Q: What does SevenNet-0 (machine-learned potential) give for B2 Fe5 (Cmmm)?
A: The lowest optical phonon at the zone centre (negative if imaginary) is 127.9 cm⁻¹.

Task: estimate the r²SCAN result for a neutral Al-on-P antisite (site 3 of 3) in Ga5AlP3Sb3 (Pmm2) (24-atom cell) (remark: doubtful: the moment doesn't fit the electron count, so bands are partly filled on this k-mesh).
Answer: computed widest gap near the Fermi level 0.382 eV and computed gap between filled and empty levels 0.000 eV

Q: What does SevenNet-0 (machine-learned potential) give for C1 Ir1 V2 (R3m)?
A: The elastic constant C44 is 58.41 GPa, the Poisson's ratio (Hill average) is 0.391, the longitudinal speed of sound in a polycrystal is 6.063 km/s, the transverse speed of sound in a polycrystal is 2.567 km/s and the elastic Debye temperature is 378.4 K.

Q: What does PBEsol give for the (110) Ag1 Mg1 P1 surface (F-43m) (film thickness 10.7 Å)?
A: The surface energy is 0.80 J/m².

Q: What does PBEsol give for Ga substituting for In (Ga<sub>In</sub>) in In1 Sn1 (P-6m2) (site fraction 1/18) (remark: doubtful)?
A: The density of states within about 0.4 eV of the Fermi level is 0.489 states/eV per atom.

Q: What does r²SCAN give for Ga1 Rh5 Y6 (Immm)?
A: The computed band gap is 0.00 eV.

Q: What does r²SCAN give for the (010) F1 K1 Se2 Zr1 surface (P2<sub>1</sub>/m) (film thickness 5.7 Å)?
A: The surface energy is 0.60 J/m².

Task: estimate the PBEsol result for a neutral Os vacancy in NbOsSb (F-43m) (24-atom cell) (remark: doubtful).
Answer: net spin moment of the cell 0.409 μB and largest spin moment on one atom 0.065 μB

Task: estimate the PBEsol result for a (100)-oriented slab of Fe2 O3 (thickness ≈ 10 Å, Co substituted for the outermost Fe).
Answer: mean distance to the nearest neighbour 1.848 Å, height between the outermost atoms 8.975 Å and distance from a replaced site to the nearest atom of the rest of the film 1.819 Å

Q: What does HISS give for Co1 Fe1 Hf1 Si2 (I-4m2)?
A: The density of states within about 0.2 eV of the Fermi level is 0.247 states/eV per atom.

Task: estimate the PET-OMAD-S (machine-learned potential) result for HfZrNbN2 (R3m).
Answer: bulk modulus 213 GPa

Task: estimate the TM result for Al9 Nb1 Ti1 W1 (Cm).
Answer: density of states within about 0.4 eV of the Fermi level 0.262 states/eV per atom

Q: What does LDA give for a neutral Pt vacancy in Hf2VPtN (P4/mmm) (30-atom cell)?
A: The density of states within about 0.4 eV of the Fermi level is 0.762 states/eV per atom, the net spin moment of the cell is 0.007 μB and the largest spin moment on one atom is 0.003 μB.

Q: What does r²SCAN give for the (110) Cd2 S1 Se1 surface (I4<sub>1</sub>/amd) (film thickness 5.9 Å)?
A: The mean distance to the nearest neighbour is 2.706 Å, the distance between the film's outermost nuclei is 4.017 Å and the shortest distance between two atoms is 2.659 Å.

Task: estimate the r2SCAN+rVV10 result for the (100) Ga2 Sc1 Zn2 surface (I4/mmm) (film thickness 5.9 Å).
Answer: surface energy 1.57 J/m²

Task: estimate the r²SCAN result for the (110) In5 Sc4 Ti1 surface (P4/mmm) (film thickness 8.8 Å) (remark: doubtful: two programs disagree under PBEsol).
Answer: density of states within about 0.2 eV of the Fermi level 0.667 states/eV per atom and largest spin moment on one atom 1.198 μB

Q: What does r²SCAN give for Cd substituting for Au in Nb6RhAu (Pm-3) (1 in 4)?
A: The substitution energy is 1.07 eV.

Q: What does PBEsol give for Sc2 Te3 (R-3c)?
A: The shear modulus (Hill average) is 24.59 GPa, the Young's modulus (Hill average) is 63.74 GPa, the elastic constant C11 is 76.50 GPa, the elastic constant C12 is 32.99 GPa, the elastic constant C13 is 41.24 GPa and the elastic constant C33 is 87.33 GPa.

Q: What does r2SCAN+D4 give for the (010) surface of CdZn4Te5 (Cm) (4.3 Å film)?
A: The surface energy is 0.33 J/m².

Q: What does HSE06 give for the (110) Cu4 Ni1 surface (I4/m) (film thickness 4.0 Å)?
A: The work function is 4.35 eV.

Task: estimate the PBEsol result for a (110)-oriented slab of Ga2 Ir1 Sc1 (around 8 Å in thickness, indices relative to the ordered structure's axes, outermost Sc exchanged for Y).
Answer: work function 3.09 eV

Task: estimate the MACE-MPA-0 (machine-learned potential) result for Cr3 Fe10 V1 (Amm2).
Answer: transverse speed of sound in a polycrystal 3.411 km/s and elastic Debye temperature 495.2 K

Task: estimate the r2SCAN+SOC result for Co1 Nb3 S6 (P6<sub>3</sub>22) (remark: doubtful: a missing or small moment may come from starting with too little spin, or none).
Answer: density of states within about 0.4 eV of the Fermi level 0.418 states/eV per atom

Task: estimate the r2SCAN+SOC result for the (10-10) Hf1 Sc2 Zn6 surface (P6/mmm) (film thickness 6.4 Å).
Answer: surface energy 1.66 J/m²

Q: What does vdW-DF-cx give for Sr4Cd2Bi3Sb (Cm) (remark: doubtful: it includes the strain energy of another functional's geometry)?
A: The formation energy is -0.83 eV per atom.

Task: estimate the HSE06 result for Zn substituting for Si (site 3 of 3) in Ca2RhPt3Si4 (C222) (1 in 12).
Answer: density of states within about 0.4 eV of the Fermi level 0.296 states/eV per atom

Task: estimate the HSE06 result for the (001) surface of BiCoO3 (Pnma) (10.6 Å film).
Answer: surface energy 0.97 J/m²

Task: estimate the HSE06 result for β-Cu<sub>2</sub>V<sub>2</sub>O<sub>7</sub> (remark: not the ground state).
Answer: volume 13.6 Å³ per atom
Measurements on Cu2V2O7 (C2/c) find a volume of 13.30 Å³/atom (diffraction).

Task: estimate the PBEsol result for Al2 B1 P3 (Cm).
Answer: computed widest gap near the Fermi level 0.772 eV and computed gap between filled and empty levels 0.772 eV

Q: What does r²SCAN give for the (010) Ag1 Au4 Pt1 surface (Cmc2<sub>1</sub>) (film thickness 7.4 Å) (remark: doubtful: the cells may differ in a second way, such as a distortion that only some of them made, so their differences needn't come from the stated change)?
A: The work function is 5.12 eV.

Task: estimate the r2SCAN+D3(BJ) result for Nb2 Pt2 S4 Se3 Te1 (P1).
Answer: mean distance from Te to its 3 nearest neighbours 2.763 Å

Q: What does r2SCAN+rVV10 give for the (100) B1 Ga2 N2 P1 surface (Imm2) (film thickness 6.4 Å)?
A: The surface energy is 1.39 J/m².